Simulation summary

Within PBEsol, CuHf [P4/nmm, No. 129] is found to have a shear modulus of 61 GPa and a Young's modulus of 159 GPa.

Within r2SCAN, Au2Bi4O9 [P-421c, No. 114] is found to have a volume of 15.4 Å³/atom. Measurements on Au2Bi4O9 (Pbca) find a volume of 15.05 Å³/atom (diffraction).

Within r2SCAN+rVV10, AlCaSbTe [P63mc, No. 186] is found to have a density of 4.25 g/cm³, an energy above competing phases of 186 meV/atom and a cohesive energy of 3.71 eV/atom.

The (0001) face of 2H-NbTe2 was studied in r2SCAN+rVV10, where its work function equals 5.19 eV.